## In3 Pt2 Zn1 (R3m)
PET-OMat-S (machine-learned potential) results
lowest zone-center optical phonon frequency (negative if imaginary): 41.93 1/cm

## rocksalt lead(II) telluride, -1.5% uniaxial strain parallel to [111]
CHGNet 0.3.0 (machine-learned potential) results
remark: without LO-TO splitting
highest-frequency Γ mode without LO–TO splitting: 27 1/cm
lab value: unstrained PbTe (Fm-3m): highest zone-centre phonon = 31.69 cm⁻¹ (300 K, zone-centre TO phonon)

## rubidium iodide (RbI) (Pm-3m), lattice fixed to that of KI
GW (G0W0 from PBEsol) results
calculated energy gap: 5.74 eV
lab value: unstrained RbI (rocksalt, Fm-3m): band gap = 6.1 eV

## O6 Si2 Sn1 (C2), pressurized to 4 GPa
GLLB-SC results
harmonic average of the effective mass of holes over crystal directions: 3.227 m_e

## Rb2SeCl3I3 (R3m)
HSE06 results
calculated energy gap: 2.17 eV

## ZrMoN2 (P-6m2), +1.5% biaxial strain in the (0001) plane
MACE-MPA-0 (machine-learned potential) results
strain energy: 7.680 meV/atom
mean in-plane stress (negative in compression): 7.080 GPa

## Sr2BiTaO6 (I4/m)
LDA results
V/N: 14.2 Å3/atom

## Al1 Ga2 In1 O6 (R3), sheared by +3.38% between the [0001] and [11-20] axes
MACE-MPA-0 (machine-learned potential) results
strain energy: 2.703 meV/atom
shear stress: 2.470 GPa

## ordered Na₀.₈Li₀.₂Br (I4/mmm)
r2SCAN results
calculated min. direct gap: 5.013 eV

## gamma-titanium monoaluminide, -1% uniaxial strain parallel to [100]
MACE-MPA-0 (machine-learned potential) results
strain energy: 0.862 meV/atom
uniaxial tensile stress (negative in compression): -1.724 GPa

## Hg4 Mg1 S1 Se4 (Imm2)
PBE+D3(BJ) results
remark: doubtful: the cell isn't fully relaxed
heat of formation: -0.39 eV per atom

## ScInN2 (P4/mmm)
HSE03 results
calculated min. direct gap: 1.929 eV

## niobium diphosphide (NbP₂) (I4/mmm)
vdW-DF-cx results
remark: doubtful: it includes the strain energy of another functional's geometry
heat of formation: -0.68 eV per atom

## Mo3 Se4 Te4 W1 (Imm2), (010) biaxial strain, ε = +2.25%
PBE results
harmonic average of the effective mass of holes over crystal directions: 1.043 m_e

## Cu3 Ga1 Ni3 Ta1 (Pmmm)
MACE-MPA-0 (machine-learned potential) results
bulk modulus B: 155 GPa

## europium(II) telluride (EuTe) (Fm-3m), +1% uniaxial strain parallel to [111]
PBE results
calculated energy gap: 0.00 eV
lab value: unstrained EuTe (Fm-3m): optical gap = 2.0 eV (4f-5d edge, optical spectroscopy)

## indium(II) telluride (InTe) (P6₃/mmc)
PBE0 results
calculated min. direct gap: 1.523 eV
lab value: InTe (P63/mmc): band gap = 2.1 eV (film, 1 layer, scanning tunnelling spectroscopy)

## lithium bismuthate (LiBiO₃) (C2/c)
MACE-MPA-0 (machine-learned potential) results
lowest zone-center optical phonon frequency (negative if imaginary): -44.72 1/cm

## ordered Ga₁.₅Al₀.₅O₃ (R-3)
PBEsol results
V/N: 9.5 Å3/atom

## Ge2 Pb1 Se3 (P-3m1)
r2SCAN results
calculated min. direct gap: 0.230 eV

## HfZrN2 (P-6m2), +1% uniaxial strain along [1-100], other dimensions held
PBE results
remark: doubtful
mean Fermi speed: 4.573 10⁵ m/s

## Cd2 S1 Te2 Zn1 (P3m1)
Stillinger-Weber (force field) results
G_VRH: 21.88 GPa
E_VRH: 57.51 GPa
C11: 78.36 GPa
C12: 37.95 GPa
C13: 34.87 GPa
C33: 93.83 GPa

## I6 K4 Pb1 (Pbam)
HSE03 results
calculated energy gap: 3.70 eV

## zinc selenite (ZnSeO₃) (Pbca), +2.25% uniaxial strain parallel to [100]
PBEsol results
V/N: 13.6 Å3/atom
lab value: unstrained ZnSeO3 (Pbca): volume = 13.40 Å³/atom (diffraction)